Simulation summary

Within r2SCAN+U, FeF4 (R-3c) is found to have a B0 of 25 GPa.
Within r2SCAN+U, Mg16Ni21O40 (C2/m) (temperature: 300) (remark: without scattering by spins) is found to have an average κL at room temperature without isotope scattering (r2SCAN+U, phonon BTE) of 12.19 W m⁻¹ K⁻¹.
ordered InAs0.5P0.5 (I-42d) (temperature: 300) was studied in Boltzmann equation in r2SCAN+rVV10, where its r²SCAN+rVV10 κl,avg at room temperature equals 35.1 W m⁻¹ K⁻¹, its lattice thermal conductivity along the least conductive direction at room temperature (BTE, r2SCAN) equals 34.38 W m⁻¹ K⁻¹, its max/min LTC anisotropy at room temperature (DFT-r2SCAN + BTE) equals 1.03, its mean phonon Γ/ω at room temperature (r2SCAN BTE) equals 0.80 % and its off-diagonal fraction κOD/κL at room temperature (BTE, r2SCAN) equals 1.00 %.
Within r2SCAN's bands fitted to HSE06's (with spin-orbit coupling), La3BiO7 (Cmcm) is found to have a HSE06+SOC band gap of the bands used of 2.96 eV.
Within r²SCAN, keatite (SiO2) (P43212) (remark: without LO-TO splitting) is found to have a maximum zone-center phonon frequency (no LO-TO splitting) of 1244 cm-1. Experimentally, SiO2 (P42/mnm) has a highest zone-centre phonon of 966.2 cm⁻¹ (Raman).
AgAl4Sb3Te2 (I-4m2) was studied in DD-r2SCANH with spin-orbit coupling, where its bandgap difference (lowest direct − fundamental, DD-r2SCANH) equals 0.00 eV.
CsAlTiO4 (F-43m) was studied in G0W0@r2SCAN (with r2SCAN's spin-orbit coupling added), where its calculated G0W0+SOC direct band gap equals 6.94 eV and its smallest vertical gap minus band gap by single-shot GW including spin-orbit effects equals 0.00 eV.
Ta6InSb (Pm-3) was studied in r²SCAN, where its net spin moment equals 0.00 μ_B/atom.
Within r²SCAN, CsNbO2F2 (Pc) is found to have a mean atomic volume of 17.0 Å3/atom.
orthorhombic MgGeN2 was studied in r2SCAN+rVV10, where its ρ_calc equals 4.44 g/cm^3, its energy relative to the most stable decomposition products equals -258 meV/atom and its cohesive energy of the solid equals 4.66 eV per atom. Measurements on it find a density of 4.41 g/cm³ (X-ray density, X-ray powder diffraction).
Within r²SCAN, Ti2PoO6(201) (Pnma) is found to have a surface energy σ of 0.83 J/m2.
PtGeTe (P213) (carriers: holes) was studied in PBEsol, with HSE06's band energies, where its absolute value of the Seebeck coefficient S at p = 10¹⁸ cm⁻³ (p-type, same model) equals 450 μV/K and its hole density-of-states effective mass (HSE06 bands) equals 1.05 m0.
Within r²SCAN, Zr2Ta3C4O (R-3m) is found to have a ρ_calc of 11.23 g/cm^3, an energy relative to the most stable decomposition products of 86 meV/atom, a cohesive energy of the solid of 8.05 eV per atom and a DOS(EF) of 0.34 per eV per atom.
MgRu2Zn (I4/mmm) was studied in r²SCAN, where its shear modulus equals 45 GPa and its E-modulus equals 122 GPa.
Within PBEsol, WRe2N (P-6m2) is found to have a net spin moment of 0.00 μ_B/atom.
Within r²SCAN, TbB2C (Pbam) is found to have a mean atomic volume of 10.8 Å3/atom.